Computed values

tetragonal AlInSc2N4 (P4mm, tetragonal) by DD-RSH-CAM => calculated widest DOS gap near the Fermi level E_F 1.588 eV, calculated energy separation between the highest filled and lowest empty states 1.588 eV
KHgC2N2I (Cmcm) by DFT (LDA) => calculated widest DOS gap near the Fermi level E_F 2.401 eV, calculated energy separation between the highest filled and lowest empty states 2.401 eV
hexagonal Li2Ba2SbBi (P-6m2, hexagonal), Ni substitutional on Li (next to 3 Bi), on 1 of 8 sublattice sites by DFT-HSE06 (remark: doubtful) => calculated widest DOS gap near the Fermi level E_F 0.614 eV
monoclinic ordered In0.625Al0.375Sb (Cm, monoclinic) by DFT-HSE06 => calculated widest DOS gap near the Fermi level E_F 0.862 eV, calculated energy separation between the highest filled and lowest empty states 0.862 eV
Ag2ZnSiO4 (Pc), As substituting for Si, 1 in 4 by AM05+U => calculated widest DOS gap near the Fermi level E_F 0.479 eV, calculated energy separation between the highest filled and lowest empty states 0.000 eV
tetragonal In6P5As (P-4m2, tetragonal), Se substitutional on P (site 3 of 3), on 1 of 10 sublattice sites by DFT-r2SCAN => calculated widest DOS gap near the Fermi level E_F 0.654 eV, calculated energy separation between the highest filled and lowest empty states 0.000 eV
monoclinic ordered AlAs0.5Sb0.5 (Pm, monoclinic), In substitutional on Al (site 1 of 6), on 1 of 12 sublattice sites by LMBJ => calculated widest DOS gap near the Fermi level E_F 1.110 eV, calculated energy separation between the highest filled and lowest empty states 1.110 eV
Ga3Al3PAs5 (Pmm2) by DFT-HSE06 => calculated widest DOS gap near the Fermi level E_F 2.045 eV, calculated energy separation between the highest filled and lowest empty states 2.045 eV
LaSbO4 (C2/c), Bi substituting for La, 1 in 8 by DFT-PBEsol => calculated widest DOS gap near the Fermi level E_F 2.456 eV, calculated energy separation between the highest filled and lowest empty states 2.456 eV
β-strontium hafnium sulfide, Pb substitutional on Sr, on 1 of 8 sublattice sites by HSE12 => calculated widest DOS gap near the Fermi level E_F 2.565 eV, calculated energy separation between the highest filled and lowest empty states 2.565 eV
NaBe4As3 (P4/mmm), Hg substituting for Na, 1 in 8 by DFT-HSE06 => calculated widest DOS gap near the Fermi level E_F 0.768 eV, calculated energy separation between the highest filled and lowest empty states 0.000 eV
15R-carborundum (R3m, rhombohedral), Mo substitutional on Si (site 5 of 5), doped with 5% molybdenum by r2SCANh (remark: doubtful) => calculated widest DOS gap near the Fermi level E_F 0.992 eV; vs experiment: undoped SiC (15R, R3m): band gap = 3.0 eV (indirect)
rhombohedral tricalcium dinitride (Ca3N2) (R-3c, rhombohedral), Ag substitutional on Ca, on 1 of 18 sublattice sites by DFT-HSE06 => calculated widest DOS gap near the Fermi level E_F 1.220 eV, calculated energy separation between the highest filled and lowest empty states 0.000 eV, total spin moment m_s of the cell 1 Bohr magnetons, largest local magnetic moment (spin contribution) 0.271 Bohr magnetons; vs experiment: undoped Ca3N2 (α, anti-bixbyite, Ia-3): band gap = 1.55 eV
Li2MgGeTe4 (I-4), Sb substituting for Te, 1 in 16 by DFT-HSE06 => calculated widest DOS gap near the Fermi level E_F 1.096 eV, calculated energy separation between the highest filled and lowest empty states 1.096 eV, total spin moment m_s of the cell 1 Bohr magnetons, largest local magnetic moment (spin contribution) 0.340 Bohr magnetons
trigonal Zr9Si15Ge2C22 (P3, trigonal), closely spaced dopants by PBE0-1/3 (remark: doubtful) => calculated widest DOS gap near the Fermi level E_F 1.355 eV, calculated energy separation between the highest filled and lowest empty states 1.355 eV, total spin moment m_s of the cell 0.000 Bohr magnetons
monoclinic O2I (P2_1/c, monoclinic), neutral vacancy on the O sublattice (site 3 of 4), simulation box of 24 atoms by mTASK => calculated widest DOS gap near the Fermi level E_F 2.466 eV, calculated energy separation between the highest filled and lowest empty states 2.466 eV
Cs2SnHg2Te4 (P-1), neutral Hg vacancy, 36-atom cell by M06-SX (remark: doubtful: a reported test of magnetic order or of stability may not show what is said of it) => calculated widest DOS gap near the Fermi level E_F 0.764 eV
monoclinic elemental silicon (Si) (P2_1/m, monoclinic), substitutional Al dopant (site 7 of 9), on 1 of 36 sublattice sites by DFT (LDA) => calculated widest DOS gap near the Fermi level E_F 0.405 eV, calculated energy separation between the highest filled and lowest empty states 0.000 eV; vs experiment: undoped Si (diamond cubic, Fd-3m): band gap = 1.1 eV
Fr2RbLuF6 (Fm-3m) by DFT-HSE06 => calculated widest DOS gap near the Fermi level E_F 7.686 eV, calculated energy separation between the highest filled and lowest empty states 7.686 eV
trigonal Ca2TeCl2 (P-3m1, trigonal), Se substitutional on Te, on 1 of 6 sublattice sites by r2SCAN+D3(BJ) (remark: doubtful: it relaxed to a cell whose proportions differ from the given one's by over 8%) => calculated widest DOS gap near the Fermi level E_F 2.973 eV, calculated energy separation between the highest filled and lowest empty states 2.973 eV
triclinic ordered Hg0.5Zn0.5Te (P1, triclinic), Al substitutional on Zn (site 1 of 3), on 1 of 6 sublattice sites by TM => calculated widest DOS gap near the Fermi level E_F 0.270 eV, calculated energy separation between the highest filled and lowest empty states 0.000 eV
monoclinic tribarium tungstate (Ba3WO6) (C2/m, monoclinic), Sr substitutional on Ba (5-fold site), on 1 of 12 sublattice sites by DD-r2SCANH => calculated widest DOS gap near the Fermi level E_F 4.995 eV, calculated energy separation between the highest filled and lowest empty states 4.995 eV
orthorhombic HgBa2S3 (Pnma, orthorhombic) by RS-DDH => calculated widest DOS gap near the Fermi level E_F 2.613 eV, calculated energy separation between the highest filled and lowest empty states 2.613 eV
orthorhombic Al7As4Sb3 (Imm2, orthorhombic) by HISS => calculated widest DOS gap near the Fermi level E_F 1.631 eV, calculated energy separation between the highest filled and lowest empty states 1.631 eV; vs experiment: Al7As4Sb3 (alloy, F-43m): band gap = 1.64 eV (film, photocurrent spectrum)